{"compound": "LiNaS4Ta2", "space_group": "No. 164", "system": "-1% (0001) biaxial strain", "method": "HSE", "cell parameter a [Å]": 3.319, "length of lattice vector c [Å]": 13.63, "crystallographic density Dx [g/cm^3]": 6.639, "average nearest-neighbor distance [Å]": 2.522, "minimum distance from Na to its nearest neighbors [Å]": 2.785, "largest Na–ligand distance in the first coordination shell [Å]": 2.785}
{"compound": "double perovskite La2NaO6Ta", "method": "HSE", "cell parameter a [Å]": 5.684, "b-axis length [Å]": 5.972, "length of lattice vector c [Å]": 9.903, "crystallographic density Dx [g/cm^3]": 6.894, "average nearest-neighbor distance [Å]": 2.096, "β angle of the conventional unit cell [°]": 124.1}
{"compound": "Li5PS", "space_group": "No. 123", "system": "under uniaxial strain of +1.6% in the [001] direction", "method": "r²SCAN", "cell parameter a [Å]": 4.050, "length of lattice vector c [Å]": 6.083, "crystallographic density Dx [g/cm^3]": 1.627, "average nearest-neighbor distance [Å]": 2.503, "minimum distance from P to its nearest neighbors [Å]": 2.608, "largest P–ligand distance in the first coordination shell [Å]": 2.864}
{"compound": "TiAs", "space_group": "P63/mmc", "system": "at 7.5 GPa", "experiment": "TiAs (hexagonal TiP-type, P63/mmc) at ambient pressure: a = 3.643, c = 12.056 Å (300 K, powder XRD)", "method": "r²SCAN", "cell parameter a [Å]": 3.571, "length of lattice vector c [Å]": 11.86, "crystallographic density Dx [g/cm^3]": 6.224, "average nearest-neighbor distance [Å]": 2.515, "minimum distance from Ti to its nearest neighbors [Å]": 2.489, "largest Ti–ligand distance in the first coordination shell [Å]": 2.593}
{"compound": "IrRh2Zn", "space_group": "No. 119", "method": "r²SCAN", "cell parameter a [Å]": 3.810, "length of lattice vector c [Å]": 7.557, "crystallographic density Dx [g/cm^3]": 14.03, "average nearest-neighbor distance [Å]": 2.683}
{"compound": "Ag3Ga", "space_group": "Pm-3m", "system": "+1.6% biaxial strain in the (111) plane", "method": "r²SCAN", "cell parameter a [Å]": 4.097, "crystallographic density Dx [g/cm^3]": 9.501, "average nearest-neighbor distance [Å]": 2.866, "minimum distance from Ga to its nearest neighbors [Å]": 2.866, "largest Ga–ligand distance in the first coordination shell [Å]": 2.928, "strain component in the direction normal to (111) [%]": -1.615}
{"compound": "Ag2CdSnS4", "space_group": "Pm", "system": "+4.5% uniaxial strain along [100]", "experiment": "unstrained Ag2CdSnS4 (orthorhombic, Cmc21): density 4.9521 g/cm³ (X-ray density)", "method": "r²SCAN", "cell parameter a [Å]": 7.084, "b-axis length [Å]": 3.982, "length of lattice vector c [Å]": 7.114, "crystallographic density Dx [g/cm^3]": 4.759, "average nearest-neighbor distance [Å]": 2.452, "minimum distance from S to its nearest neighbors [Å]": 2.389}
{"compound": "CdO6PbSb2", "space_group": "No. 146", "method": "r²SCAN", "cell parameter a [Å]": 6.056, "length of lattice vector c [Å]": 15.69, "crystallographic density Dx [g/cm^3]": 6.590, "average nearest-neighbor distance [Å]": 2.035}
{"compound": "Mg2O5W", "space_group": "No. 63", "experiment": "Mg2O5W (monoclinic): density 5.6 g/cm³", "method": "r²SCAN", "cell parameter a [Å]": 3.803, "b-axis length [Å]": 10.06, "length of lattice vector c [Å]": 10.01, "crystallographic density Dx [g/cm^3]": 5.419, "average nearest-neighbor distance [Å]": 1.926}
{"compound": "Mo2Si4TaTi", "space_group": "No. 25", "system": "under uniaxial strain of -3% in the [010] direction", "method": "r²SCAN", "cell parameter a [Å]": 3.160, "b-axis length [Å]": 7.726, "length of lattice vector c [Å]": 4.853, "crystallographic density Dx [g/cm^3]": 7.471, "average nearest-neighbor distance [Å]": 2.571, "minimum distance from Si to its nearest neighbors [Å]": 2.553}
{"compound": "Ga2NiZr6", "space_group": "No. 189", "system": "at 2 gigapascals", "method": "r²SCAN", "cell parameter a [Å]": 7.778, "length of lattice vector c [Å]": 3.366, "crystallographic density Dx [g/cm^3]": 7.019, "average nearest-neighbor distance [Å]": 2.764, "minimum distance from Zr to its nearest neighbors [Å]": 2.591, "largest Zr–ligand distance in the first coordination shell [Å]": 3.366}
{"compound": "BaZnO2", "space_group": "P3121", "experiment": "a = 5.886 Å (hexagonal, distorted low-quartz type)", "method": "r²SCAN", "cell parameter a [Å]": 5.880, "length of lattice vector c [Å]": 6.729, "crystallographic density Dx [g/cm^3]": 5.803, "average nearest-neighbor distance [Å]": 2.105}
{"compound": "MoNTi", "space_group": "No. 74", "method": "r²SCAN", "cell parameter a [Å]": 4.167, "b-axis length [Å]": 4.319, "length of lattice vector c [Å]": 7.988, "crystallographic density Dx [g/cm^3]": 7.292, "average nearest-neighbor distance [Å]": 2.045}
{"compound": "BrCsF2", "space_group": "No. 58", "system": "+1% (010) biaxial strain", "method": "r²SCAN", "cell parameter a [Å]": 5.930, "b-axis length [Å]": 7.640, "length of lattice vector c [Å]": 4.967, "crystallographic density Dx [g/cm^3]": 3.701, "average nearest-neighbor distance [Å]": 2.249, "minimum distance from F to its nearest neighbors [Å]": 1.974}
{"compound": "lithium thiophosphate", "space_group": "No. 215", "method": "HSE", "cell parameter a [Å]": 5.999, "crystallographic density Dx [g/cm^3]": 1.385, "average nearest-neighbor distance [Å]": 2.200}
{"compound": "KMgAuSe2", "space_group": "P2/c", "method": "r²SCAN", "cell parameter a [Å]": 7.340, "b-axis length [Å]": 5.654, "length of lattice vector c [Å]": 6.934, "crystallographic density Dx [g/cm^3]": 5.008, "average nearest-neighbor distance [Å]": 2.651, "β angle of the conventional unit cell [°]": 105.4}